First-principles data

formula  space group  theory  atomic volume [Å3/atom]  measured
Mn3Ni2Zn  P4/mmm  DFT-r2SCAN  13.1  -
Fe₄CoRh  P3m1, #156  DFT-r2SCAN  12.2  -
BeGaNS  P3m1, #156  DFT-r2SCAN  12.7  -
BiCuO2  R-3m  r2SCAN+U  17.2  -
Sb2Se2S  R3m  r2SCAN+rVV10  26.2  -
RhTa₁₃O₃₄  P1, #1  r2SCAN+rVV10  11.7  -
As₂O₅  P4₁2₁2, #92  DFT-r2SCAN  12.3  As2O5 (P212121): volume = 12.07 Å³/atom (diffraction)
Li₅Pd₂As  P4/mmm, #123  DFT-r2SCAN  13.7  -
gamma-CoV2O6  P-1  r2SCAN+U  11.1  volume = 11.04 Å³/atom (diffraction)
In3Mo4Se8  R-3m  DFT-r2SCAN  22.7  -
ZnInPS  R3m, #160  DFT-HSE06  23.1  -
CoZn₂Al₆  I4/mmm, #139  DFT-r2SCAN  16.4  -
CuGaTi₂O₆  C2/m, #12  DFT-r2SCAN  12.7  -
KAsS₂  C2/c, #15  r2SCAN+rVV10  27.7  -
Sr3Sc4O8  R-3m  DFT-r2SCAN  13.8  -
AlSbO₄  Cmmm, #65  DFT-r2SCAN  10.2  -
chalcopyrite MgSnSb₂  -  r2SCAN+rVV10  34.3  -
Cs₃Bi₂Sb₅  P4₁, #76  r2SCAN+rVV10  46.4  -
PbV4O9  P4/n  r2SCAN+U  13.2  -
Ba₃Ir₂O₉  R3m, #160  DFT-r2SCAN  15.0  -
Ag₂Ni₃(TeO₆)(TeO₃)  P1, #1  r2SCAN+U  12.5  -
MgZn3Se4  I-42m  DFT-r2SCAN  23.6  -
Ge17Se3  Pmma  DFT-HSE06  25.6  -
Ag₂MgGeTe₄  I4̄, #82  DFT-r2SCAN  32.0  -